[rev-vdW-DF2] orthorhombic chromium monoboride(001) surface, d_slab = 7.2 Å (remark: doubtful: it includes the strain energy of another functional's geometry): surface energy = 4.3 J/m²
[PBE] Ga2AlP2As(11-20) surface (space group P3m1, #156), d_slab = 3.9 Å: electron affinity = 3.7 eV
[AM05] B3 magnesia(110) surface, d_slab = 9.8 Å: ionization energy = 5.2 eV; vs observed: MgO (Fm-3m): ionisation energy = 6.7 eV (MIES)
[r2SCAN+rVV10] VCrP2Se8 (space group C2, #5), 2D form, 2-layer-thick film: ionization energy = 5.4 eV
[AM05] fergusonite yttrium niobate (space group C2/c, #15), neutral Va_Y, 24 atoms/cell: calculated widest gap near the Fermi level = 2.793 eV, calculated gap between filled and empty levels = 0.058 eV; vs observed: undoped YNbO4 (C2/c): band gap = 4.1 eV (powder, absorption edge and luminescence excitation)
[PBE] tetragonal lanthanum oxychloride(100) surface (space group P4/nmm, #129), d_slab = 6.2 Å: surface energy = 0.7 J/m²
[LDA] Cd6ZnTe7 (space group Cm, #8), In_Cd (site 6 of 6), 16.7% In doping: calculated gap between filled and empty levels = 0.000 eV
[PBEsol] La3Pb7(100) surface (space group Cmmm, #65), d_slab = 9.5 Å: surface energy = 0.8 J/m²
[r2SCAN+rVV10] TaNbWS6 (space group Cm), sheet, 2 layers (remark: doubtful): electron affinity = 5.9 eV
[PBE+D3(BJ)] 14H-cadmium(II) iodide (space group P3m1, #156): volume = 35 Å³ per atom; vs observed: volume = 35.47 Å³/atom (diffraction)
[r2SCAN] spinel Co2AlO4: magnetic moment = 1.0 μB per atom
[PBE] In3Ga2As4Sb(100) surface (space group Imm2, #44), d_slab = 4.2 Å: surface energy = 0.4 J/m²
[PBE] high-temperature clinoenstatite (MgSiO3) (space group C2/c): lattice constant a = 10.18 Å, lattice constant b = 8.836 Å, lattice constant c = 5.367 Å, density = 2.994 g/cm³, mean distance to the nearest neighbour = 1.710 Å, β of the conventional cell = 112.7 °; vs observed: MgSiO3 (enstatite, Pbca): density = 3.19 g/cm³ (initial density before shock)
[PET-MAD-S 1.6 (machine-learned potential)] ScNbB2 (space group Pmn2_1, #31): lowest optical phonon at the zone centre (negative if imaginary) = 178.1 cm⁻¹
[PBE] WTiO4(100) surface (space group I-4m2, #119), d_slab = 3.9 Å: surface energy = 0.7 J/m²
[PBE] ZrOs (space group Pm-3m), (110) surface, 11.6 Å film: mean distance to the nearest neighbour = 2.781 Å, distance between the film's outermost nuclei = 9.363 Å, shortest distance between two atoms = 2.687 Å
[PBEsol] WMoGeSi3 (space group P4mm, #99), neutral Va_Si (next to 1 Ge, 4 Mo, 4 Si and 1 W), 24 atoms/cell: mean outward shift of the defect site's first shell of neighbours = -0.027 Å, largest shift of a host atom = 0.170 Å
[r2SCAN] SnC (tin carbide) (space group P6_3mc, #186), neutral Li_i, tin-rich, 48 atoms/cell (remark: doubtful): formation energy = 1.1 eV
[PBEsol] ordered Sn0.2Si0.3Ge0.5 (space group Cm, #8), Al_Si (site 1 of 2), substituted fraction x = 1/9: calculated gap between filled and empty levels = 0.000 eV
[PBE] PbSe (lead(II) selenide), 2D form: electron affinity = 3.2 eV
[PBE] Ga2AlAs2Sb (space group Cm), (010) surface, 4.2 Å film: electron affinity = 3.7 eV
[rigid-ion Morse (force field)] Ge2SnSiO8 (space group P-1, #2): volume = 10 Å³ per atom
[LDA] PbBrI (space group R3m, #160), 2D form, 1-layer (remark: doubtful): ionization energy = 6.7 eV
[PET-OMat-S (machine-learned potential)] B2 NiMn (space group Pm-3m, #221), Pt_Ni, substituted fraction x = 1/16: substitution energy = -0.5 eV